Measurements on unstrained V2ZnO6 (C2) find a volume of 11.07 Å³/atom (diffraction). DFT-LDA gives brannerite-type V2ZnO6 (uniaxial strain ∥ [010]: -3.6%) an average volume per atom of 10.4 A^3/atom.
DFT (PBE) gives Zn4Ni5Si (P4/mmm, #123) an average volume per atom of 12.0 A^3/atom.
DFT (PBEsol) predicts that IrCoAl2 (P4/mmm) has an average volume per atom of 12.3 A^3/atom.
As measured, TiS2 (C2/m) has a volume of 39.12 Å³/atom (diffraction). DFT-LDA predicts that TiS2 (Pa-3, #205) has an average volume per atom of 17.1 A^3/atom.